DFT results

According to PBEsol, hcp scandium (biaxially strained by +2.25% in the (10-10) plane) has an average volume per atom of 24.4 Å³/atom. In experiments on unstrained Sc (P63/mmc), the volume is 24.97 Å³/atom (diffraction).